First-principles data

Compound; Symmetry; System; Theory; Remark; Result; observed
Bi₂O₂Te; -; thin film exposing the (101) face, thickness ≈ 8 Å, indices referred to the ordered cell, Sb substituted for the outermost Bi; r²SCAN+D3(BJ); -; VBM depth below vacuum 5.0 eV; -
HfSnO4; P21/c; (010) surface, 9.6 Å film; DFT-PBE; -; computed bandgap 2.5 eV; -
Si₇CGe₆; Cm; Ga substitutional on Si (Ga(Si)) (site 3 of 7), 7.14% Ga-doped; DFT (LDA); -; mean density of states in a window of roughly ±0.4 eV centred on EF 0.134 states/eV per atom; -
ordered Cd₀.₂₅Zn₀.₇₅O; Amm2; neutral Zn vacancy (V(Zn)) (site 2 of 2), supercell of 32 atoms; DFT-PBEsol; doubtful: the moment doesn't fit the electron count, so bands are partly filled on this k-mesh; "computed largest energy gap near the Fermi level 0.527 eV; computed HOMO-LUMO gap 0.000 eV"; Cd0.25Zn0.75O (alloy, P63mc): band gap = 2.46 eV (film, near-band-edge luminescence)
ZnBa₂S₃; Pnma; -; DFT-PBE; -; computed bandgap 2.1 eV; band gap = 3.18 eV (powder, optical absorption spectrum)
A15 SnZr₃; -; neutral Sn vacancy (V(Sn)), 32-atom cell, Zr-rich growth conditions; DFT-PBE; doubtful: it includes the strain energy of another functional's geometry; E_f 2.5 eV; -
PtSeTe; P3m1; Sb substituting for Te, 16.7% Sb; DFT-r2SCAN; -; mean density of states in a window of roughly ±0.4 eV centred on EF 0.241 states/eV per atom; -
AlInCu₂O₄ (10-10) surface; P-3m1; 8.0-Å-thick slab; DFT (LDA); -; conduction band minimum below the vacuum level 4.9 eV; -
Ga₃In₃AsP₅; Cm; -; DFT-PBE; -; computed bandgap 0.5 eV; -
ordered Ga₀.₅Al₀.₅P (11-20) surface; R3m; 3.9-Å-thick slab; DFT-PBEsol; -; VBM depth below vacuum 5.9 eV; -
ScLaTe (100) surface; P4/nmm; 11.1-Å-thick slab; DFT-r2SCAN; -; computed bandgap 0.0 eV; -
Fe₆TiGe₆; P6/mmm; Si substitutional on Ge (Si(Ge)) (site 1 of 3), 5.56% Si-doped; DFT-PBEsol; -; "mean density of states in a window of roughly ±0.4 eV centred on EF 0.967 states/eV per atom; spin polarisation of the electronic states near the Fermi level -25.80 %; total magnetization of the cell 28.46 Bohr magnetons; maximum spin magnetic moment on a single atom 1.610 Bohr magnetons"; -
VCoCu; I4mm; -; MACE-MPA-0 (machine-learned potential); -; "Hill shear modulus 35.86 GPa; E_VRH 100.3 GPa; C11 186.3 GPa; C12 185.9 GPa; C13 127.9 GPa; C33 222.7 GPa"; -
Al; -; thin film exposing the (001) face, thickness ≈ 10 Å, Ni substituted for the outermost Al; DFT-PBEsol; doubtful; mean density of states in a window of roughly ±0.2 eV centred on EF 0.497 states/eV per atom; -
CuNi (110) surface; Pm-3m; 7.9-Å-thick slab; DFT (LDA); -; WF 5.3 eV; -
Ge₂PBr; Pmn2₁; atomically thin sheet, 2L; DFT (LDA); -; VBM depth below vacuum 5.5 eV; -
AlGaNP (11-20) surface; P3m1; 3.5-Å-thick slab; DFT-HSE06; -; computed bandgap 3.3 eV; -
zinc-blende CdSe; -; neutral Cd antisite on the Se site (Cd(Se)), 32-atom cell, Cd-rich growth conditions; DFT-PBEsol; -; E_f 2.5 eV; -
orthorhombic PdGe (001) surface; -; 6.3-Å-thick slab; DFT-PBE; -; computed bandgap 0.0 eV; -
Bi₆Te₆Se₂S; -; atomically thin sheet; DFT (LDA); -; VBM depth below vacuum 5.7 eV; -
Au₄N₃Br₃; C2; -; DFT-PBE; -; E_f 0.9 eV/atom; -
AlIn₂As₂Sb; P3m1; -; MS2; doubtful: it includes the strain energy of another functional's geometry; E_f -0.2 eV/atom; -
ordered NiGe₀.₅Si₀.₅ (010) surface; P2₁/m; 6.7-Å-thick slab; PW91; -; WF 4.7 eV; -
ordered Si₀.₅Ge₀.₅; C2/m; N substitutional on Ge (N(Ge)), biaxially strained by -1% in the (11-20) plane ({110} in cubic notation), 25% replaced by nitrogen; DFT-PBEsol; doubtful; "average distance from the impurity site to the 4 nearest atoms 2.140 Å; relative variation of the volume per atom -3.165 %"; -